crystal; space group; system; measured; method; theoretical band gap [eV]
Al2Sc3N5; R-3m; +1% biaxial strain in the (0001) plane; -; evGW0@r²SCAN; 1.76
GaZn2Sc3; P-3m1; -1.6% biaxial strain in the (0001) plane; -; HSE06; 0.00
IrNaSSe; R3m; -; -; HSE06; 1.81
CrRh; P4/mmm; -; -; HSE12; 0.00
cesium silver antimony chloride double perovskite; -; -; -; SCAN; 1.44
B2NP; P-4m2; at 2 GPa; -; TPSSh; 1.09
Sn3Ga2Ba; P6/mmm; -; -; HISS+SOC; 0.00
SrVAsO6; P312; -; -; PBEsol; 1.61
TlSe-type GaInSe2; -; -; -; HSE06; 0.00
Pt4SiGe3; Pmm2; on the lattice of Sn4SiGe3; -; PBEsol; 0.00
BaFBr; P-6m2; -; BaFBr (P4/nmm): optical gap = 7.6 eV (excitation spectrum threshold); r²SCAN-L; 4.76
PtBr2; P21/c; -; -; WC; 1.31